Simulation summary

compound & symmetry & functional & superconducting transition temperature from isotropic Eliashberg theory [K] & experimental value \\
\hline
NiAs-type TiAs & P63/mmc & isotropic Eliashberg theory in PBEsol & 0.0 & - \\
ZrIrPtCu & Pmmm & isotropic Eliashberg theory in PBEsol & 0.0 & - \\
lanthanum disilicide & P6/mmm & isotropic Eliashberg theory in PBEsol & 10.2 & LaSi2 (I41/amd): superconducting temperature = 2.3 K (from the heat capacity) \\
Th$_{3}$Si$_{2}$ & P4/mbm & isotropic Eliashberg theory in PBEsol & 0.4 & - \\
Ca$_{2}$ZrCu$_{4}$ & R$\bar{3}$m & isotropic Eliashberg theory in PBEsol & 0.4 & - \\
NaCaAl4 & F-43m & isotropic Eliashberg theory in PBEsol & 4.6 & - \\